Calculated properties

brookite O₂Ti (Pbca) (ε_[100] = -0.75%, uniaxial) was studied in HSE06, where its computed direct band gap equals 3.817 eV. As measured, unstrained O2Ti (brookite, Pbca) has a band gap of 3.2 eV (approximate).
Within HSE06, γ-Ge3N4 (Fd-3m) (-2.4% biaxial strain in the (110) plane, other dimensions held) is found to have a computed direct band gap of 3.568 eV, a median of the optical transition energies of 10.35 eV, an E_strain of 25.32 meV atom⁻¹ and a ⟨σ∥⟩ (tension positive) of -17.89 GPa.
ordered In₀.₂₅Ga₀.₇₅P (P3m1) (biaxially strained by -3% in the (101̄0) plane) was studied in HSEsol, where its computed direct band gap equals 1.291 eV.
Within r²SCANh, ordered AlP₀.₂Sb₀.₈ (I4̄) is found to have a computed direct band gap of 2.281 eV.
Ba₄BiOP (I4mm) was studied in HSE06, where its computed direct band gap equals 1.149 eV and its harmonic average of the effective mass of holes over crystal directions equals 0.314 m₀.
n-butane (C₄H₁₀) (at p = 1 GPa) was studied in HISS, where its computed direct band gap equals 9.522 eV.
C₁₂H₁₆CdN₂S₈ (C2/m) (biaxially strained by -1.6% in the (010) plane) was studied in HSE06+D3(BJ), where its computed direct band gap equals 2.357 eV.
Within HSE06, RbIBr2 (R-3m) (+2.4% uniaxial strain along [0001]) is found to have a computed direct band gap of 3.181 eV, a harmonic average of the effective mass of holes over crystal directions of 2.186 m₀, an E_strain of 0.829 meV atom⁻¹ and a uniaxial normal stress (compression negative) of 0.213 GPa.
ordered CdSn₂Se₂.₅Te₀.₅ (P3m1) was studied in HSE06 (remark: doubtful), where its computed direct band gap equals 0.307 eV.
Within HSE06, γ-O₂Te (ε_[001] = -1%, uniaxial) is found to have a computed direct band gap of 4.545 eV, a median of the optical transition energies of 8.226 eV, an E_strain of 0.263 meV atom⁻¹ and a uniaxial normal stress (compression negative) of -0.440 GPa. In the lab, unstrained O2Te (alpha-O2Te (paratellurite), P41212) shows a smallest direct gap of 3.79 eV (powder, diffuse reflectance spectroscopy).
Within mBJ, Al₂InN₄Y (P3m1) is found to have a computed direct band gap of 2.397 eV.
ordered LiAl₀.₅Ga₀.₅S₀.₅Se₁.₅ (P1) was studied in HSE06, where its computed direct band gap equals 3.823 eV and its harmonic average of the effective mass of holes over crystal directions equals 0.577 m₀.
Within HSE06, Ga₂SSe₂ (Cc) is found to have a computed direct band gap of 2.639 eV and a harmonic average of the effective mass of holes over crystal directions of 0.541 m₀.
monoclinic Cu₂GeS₃ (-3% biaxial strain in (100), no Poisson relaxation) was studied in HSE06, where its computed direct band gap equals 1.701 eV. Experimentally, unstrained Cu2GeS3 (Cc) has a band gap of 1.59 eV (exciton photoluminescence).
C4H5N2O3P (P21/c) was studied in HSE06+D3(BJ), where its computed direct band gap equals 4.219 eV.
Within HSE06, Mg₇PbS₆Se₂ (P3m1) is found to have a computed direct band gap of 2.588 eV and a harmonic average of the effective mass of holes over crystal directions of 4.077 m₀.
H₄IInNa₂O₄ (P4/nmm) was studied in DD-RSH-CAM, where its computed direct band gap equals 6.223 eV.
ZrGeO4 (Cmmm) was studied in PBE0, where its computed direct band gap equals 3.624 eV.
Within WC, Cl₆Cs₂LiSc (Fm3̄m) is found to have a computed direct band gap of 3.745 eV.
ordered Mo₀.₂₅W₀.₇₅Te₂ (Imm2) was studied in PBE0, where its computed direct band gap equals 2.003 eV.
Within PBEsol, OPb (Fm3̄m) (remark: doubtful: the gap is so narrow that the bands may be crossed or inverted) is found to have a computed direct band gap of 0.018 eV. Experiment gives OPb (P4/nmm) a smallest direct gap of 2.84 eV (300 K, optical absorption).
MgAl2SnO6 (P-3m1) (at 1.5 GPa) was studied in SCAN+rVV10, where its computed direct band gap equals 0.449 eV.
Within rVV10, ordered In₀.₂₅Al₀.₆₂₅Ga₀.₁₂₅Te₀.₅S₀.₅ (Cm) (biaxially strained by +1.2% in the (100) plane) (remark: doubtful: the gap is so narrow that the bands may be crossed or inverted) is found to have a computed direct band gap of 0.027 eV.
Within N12-SX, CuPS₃ (P4₂/mnm) (at p = 1 GPa) is found to have a computed direct band gap of 2.494 eV. Measurements on CuPS3 (P42/mnm) at ambient pressure find a band gap of 2.2 eV (298 K, UV-vis diffuse reflectance).
Within r²SCAN, As₇Ga₆In (R3m) is found to have a computed direct band gap of 0.467 eV.
Mg2NF (I41/amd) was studied in r²SCANh, where its computed direct band gap equals 3.697 eV.
Within r²SCAN+rVV10, La3Y2LuO9 (P3m1) (-2.25% biaxial strain in the (10-10) plane) is found to have a computed direct band gap of 3.790 eV.
Within LDA, AsCsK₂O₄ (I4̄2m) (+1% strain along [110], no Poisson relaxation) is found to have a computed direct band gap of 3.222 eV.
AuLaO₂ (Pnnm) (biaxially strained by +0.5% in the (010) plane) was studied in MN12-SX, where its computed direct band gap equals 3.487 eV.
AlIn₅P₆ (Pm) (biaxially strained by +1.5% in the (010) plane) was studied in PBE0-1/3, where its computed direct band gap equals 2.637 eV.
Within LDA, K4Na2SbBi (P-6m2) (remark: doubtful: the gap is so narrow that the bands may be crossed or inverted) is found to have a computed direct band gap of 0.121 eV.
Within r²SCAN+D3(BJ), ordered Mg₁.₅Zn₀.₅SnO₃ (P4mm) (at p = 6 GPa) is found to have a computed direct band gap of 1.809 eV.